First-principles data

(001) rock-salt silver chloride surface (Fm-3m, no. 225), 10.9 Å film / HSE03 / calculated energy band gap: 2.34 eV; vs measured: bulk AgCl (Fm-3m): band gap 3.0 eV
(11-20) Cd2SeTe surface (P3m1, no. 156), 6.7 Å film / PBE / electron affinity (EA): 3.82 eV
LaPd2Sb2 (P4/nmm), Li substituting for Pd (4-fold site), 12.5% Li / PBEsol (remark: doubtful: the average over energy may be far from the value at the Fermi level itself, and can even change the other way) / electronic DOS in a window of about ±0.4 eV centered on the Fermi energy: 0.391 states/eV per atom
Ga3AlN4 (P3m1, no. 156) / PBE+D3(BJ) / calculated largest energy gap near the Fermi level: 2.231 eV / calculated occupied-unoccupied gap: 2.231 eV; vs measured: Ga3AlN4 (alloy, P63mc): band gap 3.95 eV (film, 106 nm, 300 K, spectroscopic ellipsometry)
tungsten (W) (Im-3m, no. 229) / revTPSS / electronic DOS in a window of about ±0.4 eV centered on the Fermi energy: 0.454 states/eV per atom
gamma-InSe (R3m), sheet, 2 layers / PBE+D3(BJ) / ionization potential: 5.62 eV
Ga3AsPN (P2_1, no. 4) / PET-OMat-S (machine-learned potential) / incompressibility: 88 GPa
CaLaCu4Ge4 (C2/m, no. 12) / PBE / volume per atom: 18.1 Å³ per atom
PtNiSi2 (P4mm, no. 99) / PBE / electronic DOS in a window of about ±0.2 eV centered on the Fermi energy: 0.241 states/eV per atom / ⟨vF⟩: 5.812 10⁵ m/s
(110) Nb2RhGa surface (Pmmm, no. 47), 11.6 Å film / PBEsol / calculated energy band gap: 0.00 eV
BaMgGe, (100) film, about 12 Å thick, with Ag for the outermost Mg / PBE / electronic DOS in a window of about ±0.2 eV centered on the Fermi energy: 0.596 states/eV per atom
antiperovskite Sr3SnO (Pm-3m) / MACE-MPA-0 (machine-learned potential) / volume per atom: 27.5 Å³ per atom
HfTiGeSi3, (100) surface slab, about 9 Å thick (on the ordered crystal's own axes), with Pt for the outermost Ge / LDA / workfunction: 4.34 eV
(110) tetragonal magnesium fluoride surface, 9.8 Å film / HSE06@PBE / calculated direct band gap: 8.144 eV; vs measured: bulk MgF2 (P42/mnm): optical gap 11.8 eV (single crystal, approximate one-photon absorption edge)
TaMo3Se8, substitutional vanadium impurity at the molybdenum site (site 2 of 3) in a sheet, 1 in 9 / PBEsol / electronic DOS in a window of about ±0.4 eV centered on the Fermi energy: 0.461 states/eV per atom
CuInS2 (P63/mmc), Zn substituting for In, 1 in 8 / PET-OMat-S (machine-learned potential) / substitution energy: 0.81 eV